With PBEsol+DMFT, we obtain for MnCo4Tl2In [Pmmm] a largest paramagnetic-state d-shell local moment at long times of 3.593 μB and an instantaneous d-shell moment (maximum over sites) of 3.739 μB.

Measurements on PbSe (Fm-3m) find a formation enthalpy of -102.9 kJ/mol (298 K). Calculations on PbSe [I4/mmm] with LDA yield a formation energy from the elements of -0.53 eV per atom.

Calculations on the Hf-Pd-Zn compound HfPd$_6$Zn [P4/mmm] ((001) in-plane biaxial strain of +1.5%) with r2SCAN yield a lowest zone-center optical phonon frequency (negative if imaginary) of 100.2 1/cm.

Calculations on the Ag-Pt-Zn compound AgPt$_2$Zn [I$\bar{4}$m2] with r2SCAN yield a mean atomic volume of 15.3 A^3/atom.

With r2SCAN, we obtain for Mg$_5$OSe$_4$ [I$\bar{4}$m2] a theoretical E$_g$^dir of 3.322 eV.

With mBEEF, we obtain for La3GaO [Pm-3m] a mean atomic volume of 24.8 A^3/atom.

With PBEsol, we obtain for MgAg$_2$SiS$_4$ [I$\bar{4}$2m] (at p = 4 GPa) a static dielectric constant of 8.3.

As measured, NiSi (Pnma) has a highest zone-centre phonon of 398 cm⁻¹ (film, Raman scattering at room temperature). With GFN1-xTB (tight binding), we obtain for MnP-type NiSi ((100) in-plane biaxial strain of -1%) (remark: doubtful: it relaxed to a cell whose proportions differ from the given one's by over 8%; without LO-TO splitting) a highest optical phonon frequency at Γ of 295 1/cm.

Calculations on K$_2$SnGeBr$_6$ [R3] with WC (remark: doubtful: it includes the strain energy of another functional's geometry) yield a formation energy from the elements of -1.22 eV per atom.

With MACE-MPA-0 (machine-learned potential), we obtain for ScBiO$_4$ (scandium bismuth oxide) [P2/c] a bulk modulus K of 137 GPa.

Calculations on CaIrN (calcium iridium nitride) [P4$_2$/mmc] with r2SCAN+SOC yield a theoretical band gap of 0.00 eV.

With r2SCAN+SOC, we obtain for the Fe-Al compound FeAl [Imma] ((001) in-plane biaxial strain of +3%) a magnetic moment of 1.14 μB/atom.

With r2SCAN, we obtain for WRuCo2 [P4/mmm] a formation energy from the elements of 0.10 eV per atom.

As measured, unstrained InAs (F-43m) has a highest zone-centre phonon of 214.8 cm⁻¹. With r2SCAN, we obtain for rock-salt InAs [Fm-3m] (-4.5% uniaxial strain along [110], other dimensions held) (remark: without LO-TO splitting) a highest optical phonon frequency at Γ of 150 1/cm.

Calculations on CaIr2SiGe [I4mm] with PET-OMat-S (machine-learned potential) yield a G$_{VRH}$ of 74.94 GPa, a polycrystalline Young's modulus (Hill) of 187.7 GPa, a C$_{11}$ of 248.7 GPa, a C$_{12}$ of 93.25 GPa, a C$_{13}$ of 70.19 GPa and a C$_{33}$ of 188.5 GPa.

Calculations on BaSr$_3$Mg$_2$As$_4$ (barium strontium magnesium arsenide) [Cm] (uniaxially strained by +1.5% along [001]) with PBEsol yield a mean atomic volume of 29.2 A^3/atom.

With PET-MAD-S 1.6 (machine-learned potential), we obtain for the Li-Sc-Au-In compound LiScAuIn [F$\bar{4}$3m] a bulk modulus K of 84 GPa.

With r2SCAN, we obtain for In$_5$GaAl$_2$O$_{12}$ (indium gallium aluminum oxide) [P1] ((100) in-plane biaxial strain of +1%) an energy relative to the unstrained structure of 1.833 meV per atom and a direction-averaged in-plane stress σ$_{ip}$ (positive for tension) of 2.526 GPa.

Calculations on BaHfSbP [Cm] with r2SCAN+SOC yield a density of states within about 0.4 eV of the Fermi energy of 0.218 states/eV per atom.

With PET-OMAD-S (machine-learned potential), we obtain for Cu$_3$PSe$_4$ [P$\bar{4}$3m] (remark: without LO-TO splitting) a highest optical phonon frequency at Γ of 331 1/cm.

With r2SCAN, we obtain for ZnSiAs$_2$ [R3m] (at p = 1.5 GPa) a lowest zone-center optical phonon frequency (negative if imaginary) of 65.86 1/cm.

Calculations on TiV$_2$SnS$_8$ (titanium vanadium tin sulfide) [P2/m] with LDA yield a density of states within about 0.4 eV of the Fermi energy of 0.608 states/eV per atom, a spin polarization near E$_F$ of 39.81 % and a largest single-site spin moment (m$_{max}$) of 0.858 μB.

With HISS+SOC, we obtain for Pt$_2$BrCl$_5$I$_2$ [Cm] a theoretical band gap of 1.54 eV.

With r2SCAN, we obtain for YTaSb [P4/nmm] (on the lattice of YHfSb) a mean nearest-neighbour distance of 3.015 angstrom and a ⟨d⟩ from the Ta site to its 8 NNs of 2.990 angstrom.

Calculations on K$_2$CdFCl$_3$ [Immm] with r2SCAN yield a maximum zone-centre phonon frequency ω$_{max}$ of the modelled cell of 421.2 1/cm.

Calculations on the Rh-Au-Sn compound RhAuSn$_2$ [P$\bar{3}$m1] with PBEsol yield a lowest zone-center optical phonon frequency (negative if imaginary) of 84.22 1/cm, a 300 K lattice-scattering resistivity in the basal plane of 9.253 μΩ cm, a ρ$_c$ (phonon-limited, 300 K) of 22.85 μΩ cm, an electron-phonon coupling constant λ of 0.432 and an electron MFP at 300 K of 9.375 nm.

Calculations on Ag$_3$In$_2$GaO$_6$ (silver indium gallium oxide) [C2/m] with r2SCAN yield a maximum zone-centre phonon frequency ω$_{max}$ of the modelled cell of 631.7 1/cm and an enthalpy of mixing ΔH$_{mix}$ from the R$\bar{3}$m end members AgInO$_2$ and AgGaO$_2$ of 13.44 meV per atom.

Experimentally, unstrained Nb3In (Pm-3n) has a volume of 18.64 Å³/atom (diffraction). With HSE06, we obtain for Nb3In [Pm-3n] (-1% biaxial strain in the (110) plane) a mean atomic volume of 18.5 A^3/atom.

Calculations on the Ca-Ag-Sn compound CaAg$_2$Sn [P4/mmm] with HSE06 yield a mean atomic volume of 22.8 A^3/atom.

With PBEsol, we obtain for TiAlH$_6$ (titanium aluminum hydride) [R$\bar{3}$] a D$_{calc}$ of 2.282 g/cc, a mean nearest-neighbour distance of 1.736 angstrom, a cell parameter a of 3.923 angstrom, a unit cell dimension c of 13.25 angstrom and a ⟨d⟩ from the Ti site to its 6 NNs of 1.833 angstrom.

With r2SCAN, we obtain for AlGa$_2$Ge (aluminum gallium germanide) [P4/mmm] a formation energy from the elements of 0.22 eV per atom.

With r2SCAN, we obtain for SbTe$_3$Se$_2$ [Pm] a formation energy from the elements of -0.03 eV per atom.